GGA-PBEsol gives Si5C4Ge (Imm2) (-2.25% biaxial strain in the (001) plane, other dimensions held) a DOS within ~0.2 eV of E$_F$ of 0.100 states/eV per atom, an E$_{strain}$ of 17.81 meV atom⁻¹ and a mean biaxial stress (tension positive) of -10.48 GPa.
GGA-PBE gives CaNi$_4$O$_8$ (R-3m) a magnetic moment per atom of 0.13 μ_B/atom.
HSE06 hybrid DFT gives ordered AlP$_{0.6}$Sb$_{0.4}$ (R3m) a theoretical VBM–CBM gap of 0.83 eV.
PET-OMat-S+D3(BJ) (machine-learned potential) gives α-gallium orthophosphate (biaxially strained by +3.6% in the (0001) plane) a volume of 13.6 Å³/atom. When unstrained GaPO4 (P3121) is measured, the volume is 12.74 Å³/atom (293 K, diffraction).
r2SCAN meta-GGA predicts that SnWO5 (Pm) (remark: doubtful: it includes the strain energy of another functional's geometry) has a formation energy of -1.95 eV atom⁻¹.
GGA-PBE gives ordered Ga$_{0.625}$Al$_{0.375}$N (Cm) (Cm site ordering, fraction of unlike pairs = 50%) a crystal density of 4.960 g/cm^3, a mean NN distance of 1.923 Å, a cell length a of 11.03 Å, a unit-cell parameter b of 6.366 Å, a unit-cell edge length c of 5.166 Å and a β (conventional cell) of 90.04 degrees.
r2SCAN meta-GGA gives AgCuPdSn (R3m) (at p = 9 GPa) a DOS within ~0.2 eV of E$_F$ of 0.297 states/eV per atom.
GW (G0W0 from PBE) gives ordered Zr$_{0.75}$Ti$_{0.25}$O$_2$ (I-42m) a theoretical lowest direct bandgap of 5.212 eV.
PBEsol+D3(BJ) gives tetragonal potassium niobium oxide (+2.4% strain applied along the [100] axis) a volume of 12.7 Å³/atom. When unstrained KNbO3 (P4mm) is measured, the volume is 12.98 Å³/atom (diffraction).
GGA-PBEsol predicts that lanthanum orthoferrite (LaFeO$_3$) (R-3c) (at p = 8 GPa) has a theoretical VBM–CBM gap of 0.00 eV.
DFT-LDA predicts that GaAlNSb (R3m) (remark: doubtful) has a DOS within ~0.2 eV of E$_F$ of 0.248 states/eV per atom and a ⟨v$_F$⟩ of 9.073 10⁵ m/s.
GGA-PBE predicts that ordered Sc$_{0.75}$Al$_{0.25}$N (Pmmm) has a formation energy of -1.65 eV atom⁻¹.
HSE06 hybrid DFT gives Au2ZnSiSe4 (I-4) a theoretical VBM–CBM gap of 0.84 eV.
DFT-LDA predicts that cubic perovskite strontium tin oxide has a polycrystalline shear modulus in the Voigt-Reuss-Hill approximation of 99.30 GPa, an isotropic Young's modulus in the Voigt–Reuss–Hill (VRH) scheme of 250.3 GPa, an elastic modulus C$_{11}$ of 338.9 GPa, an elastic modulus C$_{12}$ of 91.55 GPa and an elastic modulus C$_{44}$ of 85.71 GPa.
r2SCAN meta-GGA predicts that In2GaS3 (Immm) has a DOS within ~0.2 eV of E$_F$ of 0.272 states/eV per atom.
PET-OMat-S (machine-learned potential) predicts that Ru$_2$Ni (P-3m1) has a volume of 13.0 Å³/atom.